DFT results

## Na2Pb7 [P-3m1, no. 164]
PET-OMAD-S (machine-learned potential) results
remark: doubtful: it relaxed to a cell whose proportions differ from the given one's by over 8%
formation energy: -0.02 eV/atom

## wurtzite GaN [P63mc]
PBE results
remark: doubtful: it includes the strain energy of another functional's geometry
formation energy: -0.37 eV/atom
experiment: formation enthalpy = -130 kJ/mol, or -0.67 eV per atom (a quantity whose measured values have been debated)

## ordered Rb0.5Na0.5F [P4/mmm, no. 123]
r²SCAN results
formation energy: -2.76 eV/atom

## AlAsScV [Pmn21, no. 31]
PBEsol results
formation energy: -0.49 eV/atom

## GeSiTi [Fdd2, no. 43]
PBEsol results
formation energy: -0.57 eV/atom

## 2H-tantalum disulphide
PBE+D3(BJ) results
formation energy: -1.19 eV/atom
experiment: formation enthalpy = -354 kJ/mol (powder, Kubaschewski's thermochemical tables)

## ordered Si1.5Ge0.5C [C2, no. 5]
PBE results
remark: doubtful: it includes the strain energy of another functional's geometry
formation energy: 0.12 eV/atom

## ordered Sc0.75In0.25N [R-3m, no. 166]
LDA results
remark: doubtful: it includes the strain energy of another functional's geometry
formation energy: -1.94 eV/atom